DFT results

rhombohedral Mn₂HfSnO₆ in R3
functional: mBJ
largest spin moment on one atom: 4.496 μB

monoclinic GdNbO₄ (gadolinium niobate) in C2/c
functional: r2SCAN meta-GGA
largest spin moment on one atom: 6.934 μB

trigonal Rb₂OsF₆ in P3̄m1
functional: HSE06 hybrid DFT
largest spin moment on one atom: 1.688 μB

monoclinic PbMnBr₄ in P2/m, 2D sheet, 1 layer thick
functional: HLE16
largest spin moment on one atom: 4.653 μB

Cs₂MnBr₆, (111) thin film, film thickness ~12 Å, plane indexed on the ordered lattice
functional: HSE06 hybrid DFT
largest spin moment on one atom: 3.479 μB

tetragonal NiAlS₂(110) in I4̄2d, 3.7 Å thick
functional: HSEsol
largest spin moment on one atom: 0.899 μB

cubic Cs₄Cl₃Br in Pm3̄m, Se-for-Br substitution (SeBr), 1 of 4 replaced
functional: r2SCAN meta-GGA
remark: doubtful
largest spin moment on one atom: 0.839 μB

tetragonal CuC₄N₆ in P4₂/mnm
functional: vdW-DF-cx
largest spin moment on one atom: 0.621 μB
experiment: CuC4N6 (Pnnm): ordered moment 1.05 μB (powder, for Cu)

trigonal Hf₂Zr₃CrN₆ in P3̄m1, Mo-for-Hf substitution (MoHf), 1 of 6 replaced
functional: HSE12s
largest spin moment on one atom: 2.543 μB

tetragonal Cs₂CaCl₂I₂ in I4/mmm, Te-for-I substitution (TeI), 1 of 10 replaced
functional: r2SCAN meta-GGA
remark: doubtful
largest spin moment on one atom: 0.662 μB

orthorhombic ZrNiInSe₃ in Cmcm, Mn-for-Ni substitution (MnNi), 1 of 6 replaced
functional: HSE06 hybrid DFT
largest spin moment on one atom: 4.296 μB

double perovskite Ba₂DySbO₆
functional: MS1
largest spin moment on one atom: 4.743 μB

trigonal TlMnVCl₆ in P312
functional: r2SCAN meta-GGA
largest spin moment on one atom: 4.515 μB

monoclinic HfZrVS₆ in Cm, 2D sheet, 2L
functional: r²SCAN+D3(BJ)-ATM
largest spin moment on one atom: 1.084 μB

Ca2VO4 in Pbam, (010) surface, 9.2 Å film
functional: r2SCAN meta-GGA
largest spin moment on one atom: 0.852 μB

beta-cobalt pyroarsenate(110) in C2/m, 14.9 Å thick
functional: r²SCAN+rVV10
largest spin moment on one atom: 2.675 μB

tetragonal LiUN₂ in I4₁/amd
functional: HSE06 hybrid DFT
largest spin moment on one atom: 0.884 μB

Rb2InBiBr6 in R3, Ba substituting for Rb (site 1 of 2), 1 in 6
functional: MVS
largest spin moment on one atom: 0.480 μB

Bi2InFeO6 in R3
functional: r2SCAN meta-GGA
largest spin moment on one atom: 4.087 μB

rhombohedral BiInMn₂O₆ in R3
functional: DFT (PBEsol)
largest spin moment on one atom: 3.650 μB

trigonal CoS₂O₆F₂ (cobalt(II) fluorosulfate) in P3̄
functional: HISS
largest spin moment on one atom: 2.749 μB

Cs4RuO4, (010) film, about 13 Å thick (on the ordered crystal's own axes), with S for the outermost O
functional: HISS
remark: doubtful: the cells may differ in a second way, such as a distortion that only some of them made, so their differences needn't come from the stated change
largest spin moment on one atom: 1.232 μB

MgMnBi2S4Cl2 in C2/m, (010) surface, 5.7 Å film
functional: r2SCAN meta-GGA
remark: not the ground state
largest spin moment on one atom: 4.465 μB

rhombohedral GeSi₅ in R3, neutral Ge vacancy (VGe) (site 2 of 2), 48-site supercell
functional: r²SCAN0
largest spin moment on one atom: 0.000 μB